DFT (PBE) run on paraelectric NbLiO3 finished: volume = 10.9 Å³/atom; vs experiment: volume = 10.29 Å³/atom (diffraction)
r2SCAN meta-GGA run on AlGaZnO4 (space group R3m) finished: volume = 10.3 Å³/atom
DFT (PBE) run on rutile VO2, NSP calculation finished: volume = 9.8 Å³/atom; vs experiment: VO2 (P42/mnm): volume = 9.77 Å³/atom (diffraction)
SevenNet-0 (machine-learned potential) run on monoclinic NbYO4 (space group No. 13), starting from the P2/c structure finished: volume = 12.7 Å³/atom; vs experiment: NbYO4 (C2/c): volume = 12.22 Å³/atom (diffraction)
DFT (PBEsol) run on rock salt BaS finished: volume = 32.2 Å³/atom; vs experiment: volume = 32.58 Å³/atom (diffraction)
Stillinger-Weber (force field) run on Zn4Te2SSe (space group P1) finished: volume = 24.9 Å³/atom
DFT-LDA run on orthorhombic ordered FeS0.25Te0.75 (space group No. 38) finished: volume = 19.4 Å³/atom
DFT-LDA run on rutile MgF2 (space group No. 136), (001) biaxial strain, ε = -0.5% finished: volume = 10.6 Å³/atom; vs experiment: unstrained MgF2 (P42/mnm): volume = 10.87 Å³/atom (diffraction)
PET-OMat-S (machine-learned potential) run on A-type Y2O3 (space group No. 164), (0001) biaxial strain, ε = -0.5% finished: volume = 13.7 Å³/atom; vs experiment: unstrained Y2O3 (Ia-3): volume = 14.90 Å³/atom (295 K, diffraction)
DFT (PBE) run on wurtzite BP finished: volume = 11.7 Å³/atom; vs experiment: BP (F-43m): volume = 11.68 Å³/atom (diffraction)
r2SCAN+D3(BJ) run on monoclinic Hg3K2Si2S8 (space group No. 5) finished: volume = 24.9 Å³/atom
PBE+D3(BJ) run on SeS (space group P1), P1 order with 67% unlike pairs finished: volume = 23.4 Å³/atom